Simulation summary

## MnGeSb2TeSe4 (Cm)
PBEsol results
largest local spin magnetic moment μ$_{spin}$: 4.203 μ_B

## TiLaO$_2$Te (P4/mmm, #123)
WC results
remark: doubtful
largest local spin magnetic moment μ$_{spin}$: 0.000 μ_B

## LaCr2BO6 (R32), +2.25% shear strain between [1-100] and [0001]
PBE results
largest local spin magnetic moment μ$_{spin}$: 2.546 μ_B
strain energy: 0.526 meV per atom
stress in shear: 0.705 GPa

## MnNa$_6$Cl$_8$ (Fm-3m, #225)
PBE+U results
largest local spin magnetic moment μ$_{spin}$: 4.653 μ_B

## MnBaSb$_2$ (I4/mmm, #139), under 1 GPa
PBEsol results
largest local spin magnetic moment μ$_{spin}$: 3.607 μ_B
measured: MnBaSb2 (I4/mmm): ordered moment 3.95 μB (for Mn, at 4 K, by neutron diffraction, on a single crystal)

## Al$_3$Ga$_3$Ni$_{10}$ (Pm, #6)
PBE results
largest local spin magnetic moment μ$_{spin}$: 0.000 μ_B

## Rb2MnF4 (I4/mmm)
PBE results
largest local spin magnetic moment μ$_{spin}$: 4.499 μ_B

## CoBa$_2$B$_6$O$_{12}$ (R-3, #148)
rev-vdW-DF2 results
largest local spin magnetic moment μ$_{spin}$: 2.606 μ_B

## Cr$_2$Se$_3$ (R-3, #148), uniaxially strained by +2.25% along [0001]
HSE06 results
largest local spin magnetic moment μ$_{spin}$: 3.070 μ_B
measured: unstrained Cr2Se3 (R-3): ordered moment 2.6 μB (for Cr, 6.5 K, quoted from the magnetic structure study of Adachi et al.)

## V3GeSe8, sheet, +1.2% biaxial strain in its plane
LDA results
largest local spin magnetic moment μ$_{spin}$: 0.010 μ_B

## CrNaRb$_2$F$_6$ (Fm-3m, #225)
r2SCAN results
largest local spin magnetic moment μ$_{spin}$: 2.855 μ_B

## CrAg$_2$NaF$_6$ (P2$_1$/c, #14)
PBE+U results
largest local spin magnetic moment μ$_{spin}$: 2.920 μ_B

## Ca6ZnCoTi2O12 (R32)
PBE results
largest local spin magnetic moment μ$_{spin}$: 2.449 μ_B

## VCo$_6$O$_8$ (R-3m, #166)
r2SCAN results
largest local spin magnetic moment μ$_{spin}$: 2.620 μ_B

## FeMnLi$_2$O$_4$ (P2, #3), (001) plane strained biaxially by -1%
PBEsol results
largest local spin magnetic moment μ$_{spin}$: 3.680 μ_B

## V$_2$CoCuO$_7$ (C2, #5)
PBE+U results
largest local spin magnetic moment μ$_{spin}$: 2.690 μ_B

## FeLiP$_2$O$_7$ (P2$_1$, #4), uniaxially strained by -3% along [001]
PBE results
remark: not the ground state
largest local spin magnetic moment μ$_{spin}$: 4.080 μ_B
strain energy: 3.512 meV per atom
uniaxial stress σ (positive in tension): -2.829 GPa
measured: unstrained FeLiP2O7 (P21): ordered moment 4.6 μB (for Fe, at 1.5 K)

## Al$_2$Cr$_2$Cs$_2$O$_7$ (Imm2, #44)
PBE+U results
largest local spin magnetic moment μ$_{spin}$: 2.040 μ_B

## Cr$_2$IBr$_5$, two-dimensional crystal, strained +2% along both in-plane axes
PBEsol results
largest local spin magnetic moment μ$_{spin}$: 2.771 μ_B
strain energy: 4.355 meV per atom
mean in-plane stress (σ$_{xx}$ + σ$_{yy}$)/2 (negative in compression): 0.760 N/m

## Fe$_{24}$Ti$_4$Hf (I-43m, #217)
PBE results
largest local spin magnetic moment μ$_{spin}$: 2.270 μ_B

## MnCdO$_2$ (C2/m, #12), +1.6% [100] uniaxial strain, lateral dimensions fixed
PBE+U results
largest local spin magnetic moment μ$_{spin}$: 4.671 μ_B

## CrNaO$_2$ (C2/m, #12)
r²SCAN+rVV10 results
largest local spin magnetic moment μ$_{spin}$: 2.821 μ_B

## NbVO$_4$ (I4$_1$md, #109), opposite spins on successive (001) layers
RPBE results
largest local spin magnetic moment μ$_{spin}$: 1.225 μ_B

## V$_4$Sr$_3$O$_9$ (C2, #5)
r2SCAN results
largest local spin magnetic moment μ$_{spin}$: 1.840 μ_B